First-principles data

Task: estimate the vdW-DF2 result for Al2PbBr6 (space group R3).
Answer: lowest optical phonon at the zone centre (negative if imaginary) 31.43 cm⁻¹

Task: estimate the DD-RSH-CAM result for Be2SSe (space group I-42d).
Answer: calculated band gap 4.16 eV

Task: estimate the HSE06+D3(BJ) result for PtSe3TaTe (space group Cm) (-1.2% (100) biaxial strain).
Answer: volume 21.4 Å³ per atom

As measured, Ca3AuN (Pm-3m) has a volume of 22.42 Å³/atom (diffraction).
Q: What does MS-PBEl give for Ca3AuN (space group Pm-3m)?
A: The volume is 23.2 Å³ per atom.

Task: estimate the vdW-DF3-opt2 result for Ca2F6Sr (space group P-31m).
Answer: formation energy -4.00 eV per atom

Task: estimate the hybrid DFT (HSE06) result for CoV2 (space group I4/mcm).
Answer: lowest optical phonon at the zone centre (negative if imaginary) 143.3 cm⁻¹

Task: estimate the rVV10 result for HfSn3S3Se5 (space group P3m1) (+1% uniaxial strain along [11-20]).
Answer: energy relative to the unstrained cell 0.725 meV/atom and uniaxial stress, positive in tension 0.903 GPa

Task: estimate the hybrid DFT (HSE06) result for LaNiRuSi2 (space group I-4m2).
Answer: lowest optical phonon at the zone centre (negative if imaginary) 139.1 cm⁻¹

Task: estimate the PET-OMat-S (machine-learned potential) result for IrRu3Sc6Tl2 (space group I4mm).
Answer: shear modulus (Hill average) 47.45 GPa, Young's modulus (Hill average) 122.0 GPa, highest zone-centre vibration of the computed cell 306.4 cm⁻¹, energy of mixing from Sc3Ru2Tl and Sc3Ir2Tl in the P4/mmm structure -9.261 meV/atom, Poisson's ratio (Hill average) 0.286 and longitudinal speed of sound in a polycrystal 4.283 km/s

Task: estimate the hybrid DFT (HSE06) result for AsGa2In2P2Sb (space group P2).
Answer: calculated band gap 0.60 eV

Task: estimate the hybrid DFT (HSE06) result for BiBr2Cd3Cl (space group Pm).
Answer: calculated smallest direct gap 0.710 eV

Q: What does r2SCAN+D4 give for AgInO4Zn2 (space group I-42m)?
A: The volume is 13.6 Å³ per atom.